{"formula": "In₄Ga₃BAl₂Sb₁₀", "sg": "C2, No. 5", "xc": "PBEsol+D3", "remark": "doubtful: it includes the strain energy of another functional's geometry", "ΔE_mix vs. C2221 In₂Ga₂AlSb₅ and C2221 In₂B₂AlSb₅ [meV per atom]": 1.551}
{"formula": "3C-Ag", "case": "(111) face, 7.0-Å-thick slab", "xc": "DFT (PBE)", "work function [eV]": 4.46, "measured": "work function = 4.56 eV (fcc, single crystal, (111) face)"}
{"formula": "Al₂GaB₃N₆", "sg": "Cm, No. 8", "xc": "DFT (PBEsol)", "bulk modulus B [GPa]": 250}
{"formula": "Hf2ZrMoPb2", "sg": "Immm", "xc": "AM05", "DOS near EF (about ±0.2 eV) [states/eV per atom]": 0.516}
{"formula": "YSc₃B₈", "sg": "P6/mmm, No. 191", "xc": "rSCAN", "DOS near EF (about ±0.4 eV) [states/eV per atom]": 0.278}
{"formula": "wurtzite AlN", "sg": "P6₃mc, No. 186", "case": "(112̄0) face, 7.8-Å-thick slab", "xc": "HSE06@PBE", "ionization energy [eV]": 6.58, "measured": "AlN (P63mc): ionisation energy = 9.5 eV (air-exposed epitaxial film, unchanged after sputter and anneal, synchrotron ARUPS)"}
{"formula": "4H-Ge", "case": "(101̄0) face, hydrogen-terminated film, 10.4 Å thick", "xc": "hybrid DFT (HSE06)", "CBM depth below vacuum [eV]": 3.28}
{"formula": "Bi₂Te₂S", "sg": "R3̄m, No. 166", "xc": "PET-OMAD-S+D3(BJ) (machine-learned potential)", "atomic volume [Å³/atom]": 28.8, "measured": "volume = 32.48 Å³/atom (diffraction)"}
{"formula": "CoNiSi₄", "sg": "P4/mmm, No. 123", "case": "(101) face, 9.2-Å-thick slab", "xc": "SevenNet-l3i5 (machine-learned potential)", "surface energy σ [J m-2]": 1.18}
{"formula": "AgCu₂", "sg": "P3̄m1, No. 164", "case": "(101̄0) face, 4.7-Å-thick slab", "xc": "DFT-LDA", "work function [eV]": 4.93}
{"formula": "InSb", "sg": "P3m1, No. 156", "case": "neutral In on the Sb site, supercell of 36 atoms", "xc": "DFT (PBE)", "remark": "doubtful", "total spin magnetic moment of the cell [Bohr magnetons]": 0.232, "largest on-site spin moment [Bohr magnetons]": 0.018}
{"formula": "orthorhombic LaTaO₄", "xc": "DFT (PBEsol)", "theoretical maximum gap around the Fermi energy [eV]": 3.331, "theoretical E_gap (HOMO-LUMO) [eV]": 3.331}
{"formula": "AuCu3", "sg": "P-6m2", "case": "neutral Au vacancy, 36-atom cell, Au-rich", "xc": "DFT (PBEsol)", "formation enthalpy [eV]": 0.30}
{"formula": "IrInBi", "sg": "F4̄3m, No. 216", "case": "Si atom occupying a Bi lattice site, on 1 of 8 sublattice sites", "xc": "DFT-LDA", "cell parameter a [Å]": 6.402, "⟨d⟩ from the doped site to its 4 NNs [Å]": 2.529, "change in average atomic volume [%]": -2.165}
{"formula": "Ga₃AsN₂", "sg": "Cmc2₁, No. 36", "case": "(110) face, 10.3-Å-thick slab", "xc": "DFT-LDA", "theoretical bandgap energy [eV]": 1.20}
{"formula": "CaAl₂Si₂", "sg": "P3̄m1, No. 164", "case": "(112̄0) face, 8.3-Å-thick slab", "xc": "DFT-LDA", "CBM depth below vacuum [eV]": 3.64}
{"formula": "zinc-blende CdTe", "sg": "F-43m", "case": "(110) surface, 9.3 Å film", "xc": "revPBE", "remark": "doubtful: it includes the strain energy of another functional's geometry", "surface energy σ [J m-2]": 0.13}
{"formula": "MnBi₂Te₄", "sg": "R3̄m, No. 166", "case": "two-dimensional crystal, 2-layer", "xc": "DFT-LDA", "CBM depth below vacuum [eV]": 4.24}
{"formula": "Bi₂Sb₂Se₃Te₃", "sg": "Cm, No. 8", "xc": "PBE+D3(BJ)", "cell parameter a [Å]": 19.66, "lattice constant b [Å]": 4.206, "c [Å]": 7.283, "calculated density [g/cm3]": 7.121, "mean NN distance [Å]": 2.922, "cell angle beta (conventional cell) [deg]": 97.13}
{"formula": "SnGe4SeTe4", "sg": "R3m", "xc": "hybrid DFT (HSE06)", "theoretical bandgap energy [eV]": 0.69}
{"formula": "MoP", "sg": "P-6m2", "case": "(11-20) surface, 11.3 Å film", "xc": "DFT (PBEsol)", "remark": "doubtful: it includes the strain energy of another functional's geometry", "surface energy σ [J m-2]": 2.68}
{"formula": "SrMg₂ Laves phase", "xc": "PET-MAD-S 1.6 (machine-learned potential)", "atomic volume [Å³/atom]": 32.2, "measured": "volume = 31.40 Å³/atom (diffraction)"}
{"formula": "ordered SnS₀.₅Se₀.₅", "sg": "R3̄m, No. 166", "case": "Cl atom occupying a Se lattice site, with 25% chlorine", "xc": "DFT (PBE)", "theoretical E_gap (HOMO-LUMO) [eV]": 0.000}
{"formula": "21R-SiC", "sg": "R3m", "case": "Ga substituting for Si (site 2 of 7), 14.3% Ga", "xc": "DFT (PBEsol)", "cell parameter a [Å]": 3.090, "c [Å]": 53.90, "⟨d⟩ from the doped site to its 4 NNs [Å]": 1.999, "change in average atomic volume [%]": 2.523}